First-principles data

AgNaGeO$_3$ in Pmm2, No. 25 / PBE / mass density 4.676 g/cm3 / average nearest-neighbour interatomic distance 1.928 angstrom / lattice parameter along the a axis 3.139 angstrom / lattice constant b 11.11 angstrom / c 5.120 angstrom / mean distance d$_{avg}$ of the 3 nearest atoms from the Na site 2.253 angstrom
quartz-type GeO$_2$ / PBE / mass density 4.047 g/cm3 / average nearest-neighbour interatomic distance 1.765 angstrom / lattice parameter along the a axis 5.080 angstrom / c 5.762 angstrom / smallest separation between any germanium atom and another atom 1.765 angstrom [lab value: density 4.23 g/cm³ (trigonal, C8 type), a = 4.985, c = 5.648 Å (trigonal)]
Ni$_3$Si in Pm$\bar{3}$m, No. 221 / PBEsol / mass density 8.174 g/cm3 / average nearest-neighbour interatomic distance 2.448 angstrom / lattice parameter along the a axis 3.462 angstrom / mean distance d$_{avg}$ of the 12 nearest atoms from the Si site 2.448 angstrom [lab value: density 7.905 g/cm³ (Cu3Au type), a = 3.504 Å]
Ga3N2Sb in P3m1 / PBEsol / mass density 6.157 g/cm3 / average nearest-neighbour interatomic distance 2.079 angstrom / lattice parameter along the a axis 3.163 angstrom / c 22.35 angstrom / mean distance d$_{avg}$ of the 4 nearest atoms from the Sb site 3.051 angstrom
NbTiCa$_2$O$_6$ in P4/mmm, No. 123 / PBE / mass density 4.240 g/cm3 / average nearest-neighbour interatomic distance 2.110 angstrom / lattice parameter along the a axis 3.958 angstrom / c 7.921 angstrom / mean distance d$_{avg}$ of the 12 nearest atoms from the Ca site 2.804 angstrom
SnZnSc$_2$O$_6$ in P$\bar{6}$m2, No. 187 / PBEsol / mass density 5.132 g/cm3 / average nearest-neighbour interatomic distance 2.009 angstrom / lattice parameter along the a axis 3.482 angstrom / c 11.40 angstrom / mean distance d$_{avg}$ of the 2 nearest atoms from the Sn site 1.960 angstrom
InB$_7$N$_8$ in Amm2, No. 38 / PBE+D3(BJ) / mass density 3.126 g/cm3 / average nearest-neighbour interatomic distance 1.479 angstrom / lattice parameter along the a axis 2.591 angstrom / lattice constant b 13.26 angstrom / c 9.354 angstrom / mean distance d$_{avg}$ of the 3 nearest atoms from the In site 1.908 angstrom
AlInAsSb in P3m1, No. 156 / PBEsol / mass density 4.932 g/cm3 / average nearest-neighbour interatomic distance 2.558 angstrom / lattice parameter along the a axis 4.313 angstrom / c 7.075 angstrom / mean distance d$_{avg}$ of the 4 nearest atoms from the In site 2.685 angstrom